First-principles data

KTlBiH (P3m1) was studied in GGA-PBEsol, where its atomic volume equals 28.9 Å3/atom.

Within GGA-PBEsol, TiNiAl6 (C2) (-1.6% uniaxial strain along [100]) is found to have an atomic volume of 14.6 Å3/atom.

Within DFT-LDA, GeSSe (P2) (remark: without LO-TO splitting) is found to have a highest Γ-point phonon frequency of 402 1/cm.

Bi2FeCoO8 (Cmmm) (+1.5% biaxial strain in the (100) plane) was studied in r²SCAN, where its atomic volume equals 11.9 Å3/atom.

Within r²SCAN+rVV10, Ba2MnPtN (P4/mmm) (at 4 GPa) (remark: doubtful: the average over energy may be far from the value at the Fermi level itself, and can even change the other way) is found to have a density of electronic states g(E) within roughly 0.4 eV on either side of the Fermi level of 0.302 states/eV per atom.

Within GGA-PBEsol, AgCrTi2 (P4/mmm) is found to have a second-order elastic constant C13 of 120.5 GPa, a second-order elastic constant C33 of 148.0 GPa, a second-order elastic constant C44 of 33.57 GPa, a Poisson's ratio (Voigt–Reuss–Hill average) of 0.388, a longitudinal sound velocity v_l (polycrystalline) of 5.124 km s⁻¹ and a transverse acoustic velocity v_T in polycrystalline form of 2.192 km s⁻¹.

Sc8Se3 (R-3m) was studied in r²SCAN+rVV10, where its atomic volume equals 23.1 Å3/atom.

Na2O (disodium oxide) (P6_3/mmc) was studied in CAM-B3LYP, where its calculated band gap equals 4.29 eV.

FeCo5Pd (R3m) (-2.4% uniaxial strain along [11-20]) was studied in GGA-PBEsol, where its strain averaged over the two transverse directions equals 0.742 %.

Within r²SCAN, Al5CoTi2 (P4/mmm) is found to have a magnetic moment per atom of 0.19 Bohr magnetons per atom.

B2 NiAl (Pm-3m) was studied in r²SCAN, where its cell length a equals 2.862 Å, its density equals 6.067 g/cc and its mean nearest-neighbor separation equals 2.479 Å. In experiments on it, a = 2.88 Å and the density is 5.86 g/cm³.

Within r²SCAN, Cd4Hg2S2Te3Se (Cm) is found to have an E_f of -0.49 eV atom⁻¹.

cubic calcium metasilicate perovskite (Pm-3m) was studied in r²SCAN+D3(BJ)-ATM, where its atomic volume equals 9.0 Å3/atom. Experiment gives CaSiO3 (P-1) a volume of 12.18 Å³/atom (diffraction).

Within vdW-DF-cx, Al4MgSr (P6/mmm) is found to have an atomic volume of 22.3 Å3/atom.

Within TASK, Au2PdCoFe4 (I4/mmm) is found to have a density of electronic states g(E) within roughly 0.2 eV on either side of the Fermi level of 0.737 states/eV per atom, a spin polarization ratio near the Fermi energy of -72.48 % and a largest local magnetic moment (spin contribution) of 3.182 μ_B.

Within r²SCAN, LaSF (lanthanum fluoride sulfide) (P6_3/mmc) is found to have an atomic volume of 19.6 Å3/atom. Experimentally, LaSF (P4/nmm) has a volume of 19.09 Å³/atom (diffraction).

half-Heusler MgCuSb (F-43m) was studied in PET-OMat-S (machine-learned potential), where its lowest ω_opt(Γ) (< 0 if imaginary) equals 156.2 1/cm.

PbIrNb (F-43m) was studied in MN15-L (remark: doubtful), where its harmonic mean of the directional hole effective masses equals 0.384 m_e.

CaSb (P63/mmc) was studied in SG4 (remark: doubtful: the k-mesh, or the interpolation on it, may be too coarse), where its atomic volume equals 31.5 Å3/atom.

Within r²SCAN, AlB2 (P6/mmm) (on the lattice of MgB2) is found to have a lowest ω_opt(Γ) (< 0 if imaginary) of 193.8 1/cm.

Co3Pt (Imm2) was studied in r²SCAN, where its magnetic moment per atom equals 1.50 Bohr magnetons per atom.

Sr3VN3 (Cmcm) was studied in r²SCAN, where its E_f equals -1.13 eV atom⁻¹.

Within PBEsol+SOC, CoLa (P6_3/mmc) (+1% biaxial strain in the (0001) plane) is found to have a density of electronic states g(E) within roughly 0.2 eV on either side of the Fermi level of 0.690 states/eV per atom, a largest local magnetic moment (spin contribution) of 0.712 μ_B and a highest atom-resolved orbital moment m_L in absolute value of 0.027 μ_B.

Al2Co3Nb (P4/mmm) was studied in PBEsol+DMFT, where its maximum dynamically screened moment of a d shell in the paramagnetic state equals 0.149 μ_B, its largest instantaneous d-electron local moment equals 1.724 μ_B and its quasiparticle mass enhancement 1/Z equals 1.341.